Simulation summary

Calculations on ordered Sc$_{0.2}$Al$_{0.8}$N (I-4m2) with r2SCAN yield a formation energy of -1.6 eV/atom.
Calculations on Ti$_{3}$Ta$_{3}$Al$_{2}$C$_{4}$ (P3m1) with r2SCAN yield a formation energy of -0.8 eV/atom.
With LDA, we obtain for Zr$_{2}$VN$_{3}$ (Immm) (remark: doubtful: it includes the strain energy of another functional's geometry) a formation energy of -2.1 eV/atom.
Calculations on TiAgCuSn (F-43m) with SCAN yield a formation energy of 0.0 eV/atom.
With optPBE-vdW, we obtain for KS (P63/mmc) a formation energy of -1.1 eV/atom. As measured, K2S2 (P-62m) has a formation enthalpy of -432 kJ/mol, or -1.12 eV/atom (powder, 298.15 K, National Bureau of Standards selected value from evaluated thermochemical measurements).
With PBEsol, we obtain for ordered Na$_{0.5}$Li$_{0.5}$TaS$_{2}$ (P-3m1) a formation energy of -1.3 eV/atom.
With TM, we obtain for Fe6Sn3SiGe2 (Immm) (remark: doubtful: it includes the strain energy of another functional's geometry) a formation energy of 0.0 eV/atom.
With PET-MAD-S 1.6 (machine-learned potential), we obtain for Sr2Zn3Al5 (P-4m2) a formation energy of -0.3 eV/atom.
Calculations on W$_{2}$TaMo$_{3}$ (P2/m) with MS-PBEl (remark: doubtful: it includes the strain energy of another functional's geometry) yield a formation energy of -0.1 eV/atom.
Calculations on TiVMoCu (F-43m) with HSE06 (remark: doubtful: it includes the strain energy of another functional's geometry) yield a formation energy of 0.1 eV/atom.
Calculations on Rb$_{2}$AgRhF$_{6}$ (Fm-3m) with PET-MAD-S 1.6 (machine-learned potential) yield a formation energy of -2.3 eV/atom.
With vdW-DF3-opt2, we obtain for K2NaN9 (C2/m) a formation energy of -0.2 eV/atom.